[LDA] AgAlCuPd (space group F-43m, No. 216): calculated bandgap energy = 0.00 eV
[PBE+U] Al2O6PbZn (space group P-6m2, No. 187): calculated bandgap energy = 0.00 eV
[PBEsol] Al5B2N7 (space group R3m): calculated bandgap energy = 2.91 eV
[r2SCAN] GePd2Pt2Si3 (space group Pm, No. 6), uniaxially strained by -1.2% along [100]: calculated bandgap energy = 0.00 eV
[PBE0@PBE] AuNa5O2S (space group P4/mmm, No. 123), -2.4% biaxial strain parallel to (001), zero out-of-plane strain: calculated bandgap energy = 4.12 eV
[PBE0+SOC] tungsten(IV) telluride (WTe2) (space group R3m, No. 160): calculated bandgap energy = 1.56 eV; vs experimental value: WTe2 (6-layer polytype, Pmn21): band gap 0.03 eV (film, doped, 2 layers, 10 K, ARPES)
[HSE03] SnHfO4 (space group Cmmm), on the lattice of SnGeO4: calculated bandgap energy = 4.51 eV
[rSCAN] NbAl5 (space group P6322): calculated bandgap energy = 0.00 eV
[PBE0@PBE] AsF8Ta (space group Cmmm, No. 65): calculated bandgap energy = 5.04 eV
[HSE06@PBE] InAl3O6 (space group R3), -1.2% biaxial strain in the (0001) plane: calculated bandgap energy = 5.59 eV
[PBEsol] BaNb2O6Sr (space group P4/mmm, No. 123), -2.25% biaxial strain parallel to (001), zero out-of-plane strain: calculated bandgap energy = 0.00 eV
[PBEsol] Al3CoCu3 (space group R3m, No. 160), +2.4% biaxial strain parallel to (0001), zero out-of-plane strain: calculated bandgap energy = 0.00 eV
[r2SCAN] WSeTe (space group Pm), +2% biaxial strain in the (001) plane, other dimensions held: calculated bandgap energy = 0.00 eV
[PBE] HfSiN2O (space group Cc): calculated bandgap energy = 3.82 eV
[HSE06] ordered Mg1.5Cd1.5Sb2 (space group P-42m, No. 111), at a pressure of 6 GPa: calculated bandgap energy = 0.00 eV
[PW91] CHfSiW (space group R3m, No. 160), keeping the WTiCSi lattice: calculated bandgap energy = 0.00 eV
[r2SCAN] Cl6MnPb (space group R3, No. 146): calculated bandgap energy = 1.25 eV
[HSE06@PBE] fluorite-type silicon(IV) oxide: calculated bandgap energy = 3.54 eV; vs experimental value: SiO2 (phase not stated): band gap 9.0 eV (indirect)
[PBEsol] BaO6SnTi2 (space group P4/mmm, No. 123): calculated bandgap energy = 1.40 eV
[optB88-vdW] SnGeSi (space group P3m1), +2.4% uniaxial strain along [0001]: calculated bandgap energy = 0.00 eV
[r2SCAN] Ba2O6PbZr (space group I4/m, No. 87), -0.8% (001) biaxial strain: calculated bandgap energy = 2.55 eV
[r2SCAN] B1 barium monosulfide: calculated bandgap energy = 2.52 eV; vs experimental value: band gap 3.81 eV (an indirect gap, at an unstated temperature)
[HSE06@PBE] C7Ge (space group P-43m, No. 215): calculated bandgap energy = 3.46 eV
[HSE06@PBE] NaLiTa2O4 (space group P-3m1), +1.6% biaxial strain in the (0001) plane, other dimensions held: calculated bandgap energy = 1.99 eV
[r2SCAN] Al2PAs (space group R3m), +1.5% biaxial strain in the (11-20) plane: calculated bandgap energy = 1.60 eV
[rSCAN] BN3ScY (space group Imm2, No. 44): calculated bandgap energy = 1.09 eV
[HSE03] O10Ta3V (space group Amm2, No. 38) (remark: doubtful: the cell's symmetry or starting geometry may have kept it from a lower structure): calculated bandgap energy = 2.99 eV
[LDA] ferroelectric orthorhombic hafnium(IV) oxide: calculated bandgap energy = 4.29 eV; vs experimental value: HfO2 (phase not stated): band gap 5.8 eV (approximate)
[WC] RhTi (space group P-6m2, No. 187): calculated bandgap energy = 0.00 eV; vs experimental value: RhTi (phase not stated): band gap 0 eV (a metal, no gap)
[B3LYP] Mg4SeTe3 (space group Cm): calculated bandgap energy = 3.28 eV
[HSE06@PBE] AsCa4OSb (space group I4mm, No. 107): calculated bandgap energy = 1.97 eV
[PBEsol] AgCoZn2 (space group P4/mmm, No. 123): calculated bandgap energy = 0.00 eV